First-principles data

* cubic BaTiO$_3$, biaxial ε$_∥$ = -4.5%, (110) plane: PBEsol average volume per atom 11.8 A^3/atom [experiment: unstrained BaTiO3 (Pm-3m): volume = 12.87 Å³/atom (diffraction)]
* SrSnTi2O6 (space group P4/mmm): PBEsol average volume per atom 11.9 A^3/atom
* ordered SnS$_{1.5}$Te$_{0.5}$ (space group No. 5), at 0.5 GPa: r2SCAN average volume per atom 31.0 A^3/atom
* sodium chloride (NaCl), -1% strain applied along the [001] axis: revPBE average volume per atom 24.3 A^3/atom [experiment: unstrained NaCl (Fm-3m): volume = 22.19 Å³/atom (diffraction)]
* cadmium iron oxide (CdFe$_2$O$_4$) (space group No. 141): PBEsol average volume per atom 11.6 A^3/atom
* α-SnO: PBEsol+D3(BJ) average volume per atom 16.2 A^3/atom [experiment: volume = 18.13 Å³/atom (296 K, diffraction)]
* Cd3HgSe2Te2 (space group Pmm2), -3% biaxial strain in the (001) plane: LDA average volume per atom 29.8 A^3/atom
* hafnium tungsten carbide (HfW$_3$C$_4$) (space group No. 215): PET-OMAD-S (machine-learned potential) average volume per atom 13.3 A^3/atom
* CaCu2Ge2 (space group I4/mmm): PBEsol average volume per atom 17.0 A^3/atom
* Ca$_3$CS (space group No. 221): PET-OMat-S (machine-learned potential) average volume per atom 23.7 A^3/atom
* CuIn$_2$GeO$_6$ (space group No. 187), biaxial ε$_∥$ = +3%, (11$\bar{2}$0) plane: LDA average volume per atom 11.6 A^3/atom
* hafnium zirconium titanium nitride (HfZr$_2$Ti$_3$N$_6$) (space group No. 12), biaxial ε$_∥$ = -1.5%, (001) plane: PBEsol average volume per atom 10.4 A^3/atom
* PbZrO3 (space group Pm-3m), at 20 GPa: PBE average volume per atom 13.2 A^3/atom [experiment: PbZrO3 (Pbam) at ambient pressure: volume = 14.25 Å³/atom (300 K, diffraction)]
* CaCO3 (space group Ama2): LDA average volume per atom 11.3 A^3/atom [experiment: volume = 12.22 Å³/atom (diffraction)]
* RuNi3GeSi3 (space group Pm): MACE-MPA-0 (machine-learned potential) average volume per atom 13.0 A^3/atom
* tin oxide (SnO$_2$) (space group No. 194): r2SCAN average volume per atom 28.8 A^3/atom [experiment: SnO2 (P42/mnm): volume = 11.92 Å³/atom (diffraction)]
* intermetallic NiZnSn$_2$ (space group No. 164), biaxial ε$_∥$ = -2%, (0001) plane: LDA average volume per atom 17.6 A^3/atom
* cadmium aluminum oxide (CdAl$_4$O$_7$) (space group No. 15), +1.2% strain applied along the [100] axis: PET-OMAD-S (machine-learned potential) average volume per atom 12.3 A^3/atom
* HfZrCN (space group No. 8): PBEsol average volume per atom 12.1 A^3/atom
* In$_3$As$_2$Sb (space group No. 8): PBEsol average volume per atom 30.3 A^3/atom
* barium zirconium lead oxide (Ba$_2$ZrPbO$_6$) (space group No. 123), +3% strain applied along the [001] axis: PW91 average volume per atom 16.2 A^3/atom
* Nb$_2$CN (space group No. 227): r2SCAN average volume per atom 11.1 A^3/atom
* ordered ZnS$_{0.75}$Se$_{0.25}$ (space group No. 156), biaxial ε$_∥$ = +1.5%, (0001) plane: PBEsol average volume per atom 20.4 A^3/atom
* hafnium zirconium titanium nitride (Hf$_3$ZrTi$_2$N$_6$) (space group No. 2): PBEsol (remark: doubtful: it relaxed to a cell whose proportions differ from the given one's by over 8%) average volume per atom 10.8 A^3/atom